At the HSE06 level, monoclinic Ca2MgS3 (calcium magnesium sulfide) (Cc, #9) (constrained to the Ca2MgSe3 lattice) shows a calculated E_g of 3.97 eV.

According to r2SCAN, YZnPO (R-3m) has a lattice constant a of 3.875 Å, a unit-cell edge length c of 30.29 Å, a mass density of 5.090 g cm⁻³ and an average nearest-neighbor distance of 2.305 Å. As measured, it has a = 3.883 Å.

According to MACE-MPA-0 (machine-learned potential), cubic HfFe4Pd intermetallic (F-43m, #216) (under +4.5% shear between [110] and [001]) (remark: without LO-TO splitting) has a highest optical phonon frequency at Γ of 254 1/cm.

According to PBEsol, tetragonal KCl2 (potassium chloride) (I4/mmm, #139) has a frequency of the lowest Γ-point optical mode (negative values denote imaginary frequencies) of 33.18 1/cm, an average high-frequency dielectric constant of 3.082, a zero-frequency electronic refractive index (directional average) of 1.755 and a Δn (n_e − n_o) of 0.708.

At the PBEsol on HSE06 bands+SOC level, orthorhombic CdSSeZn (Pmm2, #25) (biaxial ε_∥ = +2.4%, (001) plane) shows a direction-averaged μ_e at 300 K of 497.9 cm2/V·s, a mean electron mobility in the plane of strain at 300 K of 502.2 cm2/V·s, a μ_n (300 K, normal to strain plane) of 489.1 cm2/V·s, a Tr(μ_h)/3 at T = 300 K of 53.11 cm2/V·s, an average μ_h in the strain plane at 300 K of 60.79 cm2/V·s and a μ_p normal to the strained plane at 300 K of 37.75 cm2/V·s.

According to r2SCAN, rhombohedral Ag3LuBr6 (silver lutetium bromide) (R3, #146) (remark: without LO-TO splitting) has a highest optical phonon frequency at Γ of 172 1/cm.

According to r2SCAN, tetragonal B2NP (P-4m2, #115) has an average electron effective mass of 0.31 mₑ.

At the PBEsol level, tetragonal YLuV2O8 (yttrium lutetium vanadium oxide) (I-4m2, #119) shows a bulk modulus of 142 GPa.

According to PET-OMat-S+D3(BJ) (machine-learned potential), monoclinic AsCo2S2Sb (P21, #4) has an E_form of -0.52 eV/atom.

According to HSE06, trigonal TlCdBiCl6 (thallium cadmium bismuth chloride) (P312, #149) has a frequency of the lowest Γ-point optical mode (negative values denote imaginary frequencies) of 30.30 1/cm.

At the PBEsol level, rhombohedral Ti4TaV3C4 (titanium tantalum vanadium carbide) (R3m, #160) shows a frequency of the lowest Γ-point optical mode (negative values denote imaginary frequencies) of 156.8 1/cm.

According to r2SCAN, Sn2SiN4 (P21/m) has a hole effective mass (harmonic mean over directions) of 1.653 mₑ, a maximum zone-centre vibrational frequency of the computational cell of 955.3 1/cm and an energy of mixing ΔE_mix (reference states: Si3N4 and Sn3N4, both in space group P63/m) of 88.34 meV/atom.

At the r2SCAN level, Ba2LaTaO6 (C2/m) (at 10 GPa) shows a frequency of the lowest Γ-point optical mode (negative values denote imaginary frequencies) of 75.12 1/cm.

According to PBEsol, rhombohedral LaNi2In intermetallic (R-3m, #166) has a bulk resistivity at room temperature of 25.4 micro-ohm cm.

According to r2SCAN, tetragonal BrCl4IRb2Se (I4mm, #107) (biaxial ε_∥ = +1.2%, (110) plane) (remark: without LO-TO splitting) has a highest optical phonon frequency at Γ of 263 1/cm.

According to WC, cubic Mn2CoAl intermetallic (F-43m, #216) (+3% equibiaxial strain in (110), other strain components zero) has a net magnetic moment μ of 1.93 μB per atom. As measured, unstrained Mn2CoAl (inverse Heusler, F-43m) has a saturation moment per atom of 0.5 μB.

According to PET-OMAD-S (machine-learned potential), TiNbNi2Zn2 (P-3m1) (at 5 GPa) has a mean atomic volume of 12.8 Å^3/atom.

According to PBEsol, BaMgO2 (P4/nmm) (at 8 GPa) has a frequency of the lowest Γ-point optical mode (negative values denote imaginary frequencies) of 90.23 1/cm.

According to PBEsol, GeTaSi2C3Sn (Cm) has an E_form of 0.38 eV/atom.

At the r2SCAN level, NaMg2InSe2S2 (Fmm2) shows a mean atomic volume of 26.3 Å^3/atom.

At the MACE-MPA-0 (machine-learned potential) level, tetragonal BeInAlTe4 (beryllium indium aluminum telluride) (I-4, #82) shows an E_form of -0.41 eV/atom.

At the r2SCAN level, Co2NiSi6 (P-3m1) shows a lattice constant a of 3.760 Å, a unit-cell edge length c of 9.263 Å, a mass density of 5.052 g cm⁻³ and an average nearest-neighbor distance of 2.284 Å.

According to r2SCAN, orthorhombic Ba2MgSb2 (barium magnesium antimonide) (Cmc21, #36) (constrained to the Ba2MgBi2 lattice) has an average nearest-neighbor distance of 3.173 Å and an average distance from the Sb site to its first coordination shell of 3.379 Å.

According to revM11, Mg3Nb2O8 (R-3m) has a calculated E_g (direct) of 12.03 eV.